First-principles data

HSE06@PBE gives SnSi5(11-20) surface [#156] (4.0 Å film, hydrogen-capped) a computed band gap of 2.74 eV.
PBEsol gives a Ge dopant on an Al site (next to 8 Al and 4 Ga) in ordered Ga0.25Al0.75 [#65] (1 in 24) a lattice constant a of 5.662 Å, a b-axis length of 8.196 Å, a lattice parameter c of 2.840 Å, an average distance from the dopant site to its 12 nearest neighbors of 2.878 Å and a change in average atomic volume of 0.443 %.
Experiment gives PdTe2 (P-3m1) a formation enthalpy of -75.75 kJ/mol (298.15 K, solution calorimetry). r²SCAN predicts that PdTe2 [P-3m1] (remark: doubtful: it includes the strain energy of another functional's geometry) has a formation energy per atom of -0.33 eV atom⁻¹.
PBEsol gives AuAlAsBr [#9] a lattice constant a of 9.511 Å, a b-axis length of 9.120 Å, a lattice parameter c of 6.441 Å, a density of 5.651 g/cm^3, an average nearest-neighbor distance of 2.445 Å and a β (conventional cell) of 127.2 deg.
PBEsol gives Cs2PdI2Br4 [#139] a formation energy per atom of -1.14 eV atom⁻¹.
PBE predicts that ordered In0.5Ga0.5Bi(11-20) surface [#156] (4.7 Å film) has a surface energy γ of 0.20 J m-2.
PBE predicts that a (10-10) film of TiS (titanium(II) sulfide) (about 8 Å thick, with Te for the outermost S) has an average nearest-neighbor distance of 2.460 Å, a vertical distance between the top and bottom atoms of 8.660 Å and a distance from a substituent to the closest unsubstituted atom of the slab of 2.836 Å.
When SiO2 (amorphous) is measured, the mean surface energy is 0.26 J/m² (296 K, total surface energy, anhydrous, heat of solution). PBE+D3(BJ) gives the (110) surface of orthorhombic tridymite (silicon dioxide) [#20] (13.2 Å film) (remark: doubtful: it includes the strain energy of another functional's geometry) a surface energy γ of 1.85 J m-2.
PBEsol gives the (010) surface of ZrCoH3 (zirconium cobalt hydride) [#63] (20.6 Å film) a computed band gap of 0.00 eV.
When GaP0.5As0.5 (alloy, F-43m) is measured, the smallest direct gap is 2.04 eV (polycrystal, 1e+17 carriers per cm³, 300 K, electroreflectance). HSE06@PBE predicts that chalcopyrite Ga2PAs [I-42d] has a computed minimum vertical band gap of 1.985 eV.
SevenNet-l3i5 (machine-learned potential) gives Co2AlPb2 [P-3m1] an atomic volume of 19.4 Å³ per atom.
As measured, CaSnO3 (Pm-3m) has a volume of 10.97 Å³/atom (diffraction). PBEsol predicts that cubic perovskite calcium tin oxide [#221] has an atomic volume of 13.0 Å³ per atom.
PBEsol gives a (001) film of MnAlGe (manganese aluminum germanide) (about 12 Å thick, with Mg for the outermost Al) an average nearest-neighbor distance of 2.547 Å, a vertical distance between the top and bottom atoms of 9.914 Å and a distance from a substituent to the closest unsubstituted atom of the slab of 2.764 Å.
MACE-MPA-0 (machine-learned potential) gives YGaO3 [#140] a formation energy per atom of -2.74 eV atom⁻¹.
LDA gives CSi3(11-20) surface [#156] (6.8 Å film) (remark: doubtful: it includes the strain energy of another functional's geometry) a surface energy γ of 0.95 J m-2.
LDA gives a sheet of AlTaTe4 [P2/m] (1 layer) (remark: doubtful: it includes the strain energy of another functional's geometry) a formation energy per atom of -0.20 eV atom⁻¹.
LDA gives B4SbAs3 [#215] an incompressibility of 132 GPa.
PBE+D3(BJ) gives a sheet of AuAlSe2 [#31] (3 layers) (remark: doubtful) a conduction band minimum below the vacuum level of 4.63 eV.
LDA gives the (010) surface of Ge2STe [Cm] (4.0 Å film) a conduction band minimum below the vacuum level of 4.12 eV.
HSE06@PBE predicts that a sheet of ordered Sn0.5Ge0.5S [#26] (2 layers) has a computed band gap of 1.74 eV.
r²SCAN gives B3 aluminum antimonide(110) surface (4.4 Å film) an average nearest-neighbor distance of 2.614 Å, a slab thickness d between the centres of the outermost atoms of 2.721 Å and a separation of the closest pair of atoms of 2.614 Å.
AM05 gives hcp aluminum(0001) surface (11.7 Å film) an electronic DOS in a window of about ±0.2 eV centered on the Fermi energy of 0.428 states/eV per atom.
WC predicts that CsCl-type nickel monoaluminide(110) surface (4.0 Å film) (remark: doubtful: it includes the strain energy of another functional's geometry) has a surface energy γ of 1.83 J m-2.
PBE+D3(BJ) predicts that a sheet of α-stannous oxide (2 layers) has a cleavage energy Ecl of 0.57 J m-2.
PET-MAD-S 1.6 (machine-learned potential) predicts that a neutral C vacancy defect (site 1 of 3) in ordered Ta0.75Nb0.25C [#47] (32-atom cell, from the pure elements) has a defect formation enthalpy ΔHf of 0.59 eV.
PBE gives CaZn2As2(11-20) surface [#164] (8.4 Å film) a conduction band minimum below the vacuum level of 3.28 eV.
optB88-vdW predicts that Fe7Co5NiPt [#38] has a net magnetic moment μ of 2.06 μB/atom.
Experimentally, AlGaO3 (alloy, R-3c) has a band gap of 6.45 eV (film, XPS energy-loss onset). HSE06@PBE gives monoclinic AlGaO3(100) surface (5.9 Å film) a computed minimum vertical band gap of 5.033 eV.
r²SCAN gives a neutral Sn-on-Si antisite in SnSi2 [#139] (27-atom cell) (remark: doubtful) an electronic DOS in a window of about ±0.4 eV centered on the Fermi energy of 0.401 states/eV per atom.
r²SCAN predicts that Sn2SiGe3(100) surface [#44] (4.2 Å film, hydrogen-capped) has an ionization potential (IP) of 4.94 eV.
PBE gives a neutral Hf vacancy defect (next to 6 N) in Hf2TiCN2 [#156] (24-atom cell, from the pure elements) (remark: doubtful: it includes the strain energy of another functional's geometry) a defect formation enthalpy ΔHf of 3.31 eV.
PBE predicts that CaAg2P2(100) surface [#139] (8.4 Å film) has an average nearest-neighbor distance of 2.554 Å, a slab thickness d between the centres of the outermost atoms of 6.413 Å and a separation of the closest pair of atoms of 2.182 Å.